crystal & space group & case & functional & result & expt. \\
\hline
ordered Si$_{0.5}$Ge$_{0.5}$ & C2/m & - & r²SCAN & unit-cell edge length a 17.09 Å; b-axis lattice constant 3.925 Å; unit-cell edge length c 7.841 Å; cell angle beta (conventional cell) 103.3 degrees & - \\
MnCo2Ge & Fm-3m & Ni substituting for Co, 12.5% Ni & GGA-PBE & unit-cell edge length a 5.748 Å; avg. dopant–NN distance (8 neighbors) 2.502 Å; change in cell volume per atom 0.856 % & - \\
MgO$_6$V$_2$ & Amm2 & - & r²SCAN & unit-cell edge length a 5.133 Å; b-axis lattice constant 5.422 Å; unit-cell edge length c 9.584 Å & - \\
antifluorite Li$_2$S & Fm$\bar{3}$m & cadmium atom occupying a lithium lattice site, 1/32 substitution & r²SCAN & unit-cell edge length a 5.746 Å; avg. dopant–NN distance (4 neighbors) 2.716 Å; change in cell volume per atom 2.922 % & - \\
Al$_2$GaInSb$_4$ & P$\bar{4}$m2 & zinc atom occupying an aluminum lattice site, 1/8 substitution & GGA-PBE & unit-cell edge length a 4.454 Å; unit-cell edge length c 12.71 Å; avg. dopant–NN distance (4 neighbors) 2.663 Å; change in cell volume per atom -0.365 % & - \\
Cl$_4$Hf & P2/c & - & PBE+D3(BJ) & unit-cell edge length a 6.311 Å; b-axis lattice constant 7.376 Å; unit-cell edge length c 6.186 Å; ρ 3.899 g cm⁻³; average nearest-neighbor distance ⟨d$_{NN}$⟩ 2.385 Å; cell angle beta (conventional cell) 108.7 degrees & a = 6.327, b = 7.377, c = 6.2 Å (diffraction, on the paper's own axes), density 3.9 g/cm³ \\
C & Fd$\bar{3}$m & - & GGA-PBE & unit-cell edge length a 3.571 Å; ρ 3.505 g cm⁻³; average nearest-neighbor distance ⟨d$_{NN}$⟩ 1.546 Å; shortest distance between non-H atoms 1.546 Å & a = 3.57 Å (cubic, 298 K), density 3.51 g/cm³ (diamond, type IIa) \\
IrO$_2$ & P4$_2$/mnm & - & r²SCAN & unit-cell edge length a 4.506 Å; unit-cell edge length c 3.179 Å & a = 4.49, c = 3.14 Å (rutile) \\